{"formula": "Zn4HfSiO8", "sg": "I-4, #82", "xc": "PBEsol", "elastic constant C33 [GPa]": 154.7, "elastic constant C44 [GPa]": 38.58, "Poisson's ratio (Voigt–Reuss–Hill average)": 0.385, "longitudinal wave velocity of the polycrystalline aggregate [km s⁻¹]": 5.344, "transverse wave speed cT in a polycrystalline solid [km s⁻¹]": 2.311, "ΘD (elastic) [K]": 336.2}
{"formula": "Cu2ScGaO4", "sg": "P-3m1, #164", "xc": "PBE", "elastic constant C33 [GPa]": 395.6, "elastic constant C44 [GPa]": 24.08}
{"formula": "carborundum", "sg": "R-3m, #166", "xc": "PBE", "elastic constant C33 [GPa]": 484.0, "elastic constant C44 [GPa]": 118.7, "Poisson's ratio (Voigt–Reuss–Hill average)": 0.174, "longitudinal wave velocity of the polycrystalline aggregate [km s⁻¹]": 11.64, "transverse wave speed cT in a polycrystalline solid [km s⁻¹]": 7.313, "ΘD (elastic) [K]": 1074, "observed": "SiC (phase not stated): longitudinal speed of sound 12.18 km/s (ceramic, SiC-B grade, density 3.23 g/cm3), transverse speed of sound 7.27 km/s (approximate), Debye temperature 1200 K (298 K); SiC (α (mainly 6H), P63mc): Poisson's ratio 0.16 (ceramic, pressureless sintered with B, residual graphite, density 3.163 g/cm3, ultrasonic wave speeds)"}
{"formula": "Cu2ZnSiSe4", "sg": "I-4", "xc": "PBEsol", "elastic constant C33 [GPa]": 98.96, "elastic constant C44 [GPa]": 41.92, "Poisson's ratio (Voigt–Reuss–Hill average)": 0.316, "longitudinal wave velocity of the polycrystalline aggregate [km s⁻¹]": 4.630, "transverse wave speed cT in a polycrystalline solid [km s⁻¹]": 2.400, "ΘD (elastic) [K]": 291.1}
{"formula": "ordered MgS0.5Se0.5", "sg": "P-4m2, #115", "xc": "PBE", "elastic constant C33 [GPa]": 63.21, "elastic constant C44 [GPa]": 26.20, "Poisson's ratio (Voigt–Reuss–Hill average)": 0.341, "longitudinal wave velocity of the polycrystalline aggregate [km s⁻¹]": 5.284, "transverse wave speed cT in a polycrystalline solid [km s⁻¹]": 2.598, "ΘD (elastic) [K]": 297.5}
{"formula": "ordered TiS1.5Se0.5", "sg": "P3m1, #156", "xc": "PBE+D3(BJ)", "elastic constant C33 [GPa]": 57.76, "elastic constant C44 [GPa]": 21.26}
{"formula": "ordered Si0.5Ge0.5", "sg": "P3m1, #156", "xc": "LDA", "elastic constant C33 [GPa]": 188.0, "elastic constant C44 [GPa]": 48.13}
{"formula": "Cu2InAlO4", "sg": "P-3m1", "xc": "PBE", "elastic constant C33 [GPa]": 406.8, "elastic constant C44 [GPa]": 26.43}
{"formula": "NbWS2Se2", "sg": "P3m1", "xc": "GFN1-xTB (tight binding)", "elastic constant C33 [GPa]": 108.7, "elastic constant C44 [GPa]": 4.61}
{"formula": "ordered TiS0.5Se1.5", "sg": "P3m1, #156", "xc": "PBE+D3(BJ)", "elastic constant C33 [GPa]": 56.60, "elastic constant C44 [GPa]": 21.22}
{"formula": "PtSe", "sg": "P42/mmc, #131", "xc": "r2SCAN", "elastic constant C33 [GPa]": 271.2, "elastic constant C44 [GPa]": 18.40, "Poisson's ratio (Voigt–Reuss–Hill average)": 0.401, "longitudinal wave velocity of the polycrystalline aggregate [km s⁻¹]": 3.804, "transverse wave speed cT in a polycrystalline solid [km s⁻¹]": 1.550, "ΘD (elastic) [K]": 187.4}
{"formula": "ZrGeO4", "sg": "I-4m2", "xc": "PBEsol", "elastic constant C33 [GPa]": 259.3, "elastic constant C44 [GPa]": 38.71, "Poisson's ratio (Voigt–Reuss–Hill average)": 0.362, "longitudinal wave velocity of the polycrystalline aggregate [km s⁻¹]": 7.068, "transverse wave speed cT in a polycrystalline solid [km s⁻¹]": 3.284, "ΘD (elastic) [K]": 475.0}
{"formula": "delafossite silver indium oxide", "xc": "PBEsol", "elastic constant C33 [GPa]": 316.9, "elastic constant C44 [GPa]": 11.56}
{"formula": "LiScS2", "sg": "R-3m, #166", "xc": "PBE", "elastic constant C33 [GPa]": 88.34, "elastic constant C44 [GPa]": 26.41, "Poisson's ratio (Voigt–Reuss–Hill average)": 0.226, "longitudinal wave velocity of the polycrystalline aggregate [km s⁻¹]": 6.255, "transverse wave speed cT in a polycrystalline solid [km s⁻¹]": 3.723, "ΘD (elastic) [K]": 468.2}
{"formula": "In2AlP3", "sg": "I-4m2, #119", "case": "on the lattice of In2AlAs3", "xc": "PBEsol", "elastic constant C33 [GPa]": 74.43, "elastic constant C44 [GPa]": 42.22, "Poisson's ratio (Voigt–Reuss–Hill average)": 0.186, "longitudinal wave velocity of the polycrystalline aggregate [km s⁻¹]": 4.907, "transverse wave speed cT in a polycrystalline solid [km s⁻¹]": 3.047, "ΘD (elastic) [K]": 336.3}
{"formula": "YGa2AlN4", "sg": "P-42m", "xc": "PBEsol", "elastic constant C33 [GPa]": 208.9, "elastic constant C44 [GPa]": 74.76, "mh* (harmonic average over directions) [mₑ]": 1.187}
{"formula": "Sn3Ge3N8", "sg": "R3", "xc": "PBE", "elastic constant C33 [GPa]": 265.4, "elastic constant C44 [GPa]": 53.05, "Poisson's ratio (Voigt–Reuss–Hill average)": 0.293, "empirical-model Hv [GPa]": 8.853, "longitudinal wave velocity of the polycrystalline aggregate [km s⁻¹]": 5.766, "transverse wave speed cT in a polycrystalline solid [km s⁻¹]": 3.120}
{"formula": "silicon(IV) selenide", "sg": "I-42d, #122", "xc": "PBE", "elastic constant C33 [GPa]": 35.48, "elastic constant C44 [GPa]": 22.05, "Poisson's ratio (Voigt–Reuss–Hill average)": 0.203, "longitudinal wave velocity of the polycrystalline aggregate [km s⁻¹]": 3.203, "transverse wave speed cT in a polycrystalline solid [km s⁻¹]": 1.956, "ΘD (elastic) [K]": 213.1}
{"formula": "ordered W0.25Mo0.75", "sg": "P4/mmm, #123", "xc": "PBEsol", "elastic constant C33 [GPa]": 512.5, "elastic constant C44 [GPa]": 117.9, "Poisson's ratio (Voigt–Reuss–Hill average)": 0.300, "longitudinal wave velocity of the polycrystalline aggregate [km s⁻¹]": 6.093, "transverse wave speed cT in a polycrystalline solid [km s⁻¹]": 3.259, "ΘD (elastic) [K]": 435.5}
{"formula": "wurtzite CdS", "sg": "P63mc", "xc": "PBEsol", "elastic constant C33 [GPa]": 94.78, "elastic constant C44 [GPa]": 15.05, "Poisson's ratio (Voigt–Reuss–Hill average)": 0.371, "longitudinal wave velocity of the polycrystalline aggregate [km s⁻¹]": 4.168, "transverse wave speed cT in a polycrystalline solid [km s⁻¹]": 1.889, "ΘD (elastic) [K]": 217.8, "observed": "C33 94.4 GPa, C44 15.04 GPa (hexagonal, single crystal, constant electric field), Poisson's ratio 0.364 (isotropic average of measured elastic constants), longitudinal speed of sound 4500 m/s (hexagonal, point group 6mm, single crystal, extensional mode), transverse speed of sound 1.84 km/s (wurtzite), Debye temperature 219 K (wurtzite, 0 K)"}
{"formula": "t-zirconium(IV) oxide", "xc": "PBEsol", "elastic constant C33 [GPa]": 307.0, "elastic constant C44 [GPa]": 31.65, "Poisson's ratio (Voigt–Reuss–Hill average)": 0.326, "observed": "Poisson's ratio 0.31 (tetragonal, TZP ceramic)"}
{"formula": "GeSi3C3Sn", "sg": "P3m1, #156", "xc": "GFN1-xTB (tight binding)", "elastic constant C33 [GPa]": 308.7, "elastic constant C44 [GPa]": 51.69}
{"formula": "In2AlSb3", "sg": "I-4m2", "xc": "PBEsol", "elastic constant C33 [GPa]": 66.97, "elastic constant C44 [GPa]": 30.16, "Poisson's ratio (Voigt–Reuss–Hill average)": 0.283, "empirical-model Hv [GPa]": 3.561, "longitudinal wave velocity of the polycrystalline aggregate [km s⁻¹]": 3.877, "transverse wave speed cT in a polycrystalline solid [km s⁻¹]": 2.132}
{"formula": "MgAuP", "sg": "P-62m, #189", "xc": "LDA", "elastic constant C33 [GPa]": 141.5, "elastic constant C44 [GPa]": 7.12}
{"formula": "wurtzite magnesium monoxide", "case": "on the lattice of ZnO", "xc": "r2SCAN", "elastic constant C33 [GPa]": 181.3, "elastic constant C44 [GPa]": 54.57, "Poisson's ratio (Voigt–Reuss–Hill average)": 0.310, "longitudinal wave velocity of the polycrystalline aggregate [km s⁻¹]": 8.382, "transverse wave speed cT in a polycrystalline solid [km s⁻¹]": 4.399, "ΘD (elastic) [K]": 641.9, "observed": "unstrained MgO (Fm-3m): Poisson's ratio 0.18 (298 K), transverse speed of sound 5.963 km/s (polycrystal, 308 K, ultrasonic interferometry), Debye temperature 946 K (calorimetric, low-temperature limit); unstrained MgO (rock salt, Fm-3m): longitudinal speed of sound 9.708 km/s (298 K, Hill average of single-crystal elastic constants, ultrasonic pulse)"}
{"formula": "YCd4PO4", "sg": "P4/mmm", "xc": "PBE", "elastic constant C33 [GPa]": 134.4, "elastic constant C44 [GPa]": 29.45, "Poisson's ratio (Voigt–Reuss–Hill average)": 0.322, "longitudinal wave velocity of the polycrystalline aggregate [km s⁻¹]": 4.645, "transverse wave speed cT in a polycrystalline solid [km s⁻¹]": 2.382, "ΘD (elastic) [K]": 309.4}
{"formula": "wurtzite gallium monophosphide", "xc": "r2SCAN", "elastic constant C33 [GPa]": 184.9, "elastic constant C44 [GPa]": 47.62}
{"formula": "ordered Sc0.5In0.5N", "sg": "P4/mmm, #123", "xc": "PBE", "elastic constant C33 [GPa]": 275.6, "elastic constant C44 [GPa]": 125.7}
{"formula": "ScCu2InO4", "sg": "P-3m1, #164", "xc": "PBE", "elastic constant C33 [GPa]": 324.3, "elastic constant C44 [GPa]": 18.54, "Poisson's ratio (Voigt–Reuss–Hill average)": 0.358, "longitudinal wave velocity of the polycrystalline aggregate [km s⁻¹]": 5.835, "transverse wave speed cT in a polycrystalline solid [km s⁻¹]": 2.744, "ΘD (elastic) [K]": 383.6}
{"formula": "1T-HfS2", "sg": "P-3m1", "xc": "LDA", "elastic constant C33 [GPa]": 50.09, "elastic constant C44 [GPa]": 15.69, "Poisson's ratio (Voigt–Reuss–Hill average)": 0.203}
{"formula": "zirconium disulphide", "sg": "P-3m1, #164", "xc": "LDA", "elastic constant C33 [GPa]": 54.72, "elastic constant C44 [GPa]": 14.76, "Poisson's ratio (Voigt–Reuss–Hill average)": 0.217}
{"formula": "ordered In0.5Ga0.5P0.5Sb0.5", "sg": "R3m, #160", "xc": "r2SCAN", "elastic constant C33 [GPa]": 125.5, "elastic constant C44 [GPa]": 29.11, "Poisson's ratio (Voigt–Reuss–Hill average)": 0.260, "empirical-model Hv [GPa]": 5.192, "longitudinal wave velocity of the polycrystalline aggregate [km s⁻¹]": 4.543, "transverse wave speed cT in a polycrystalline solid [km s⁻¹]": 2.586}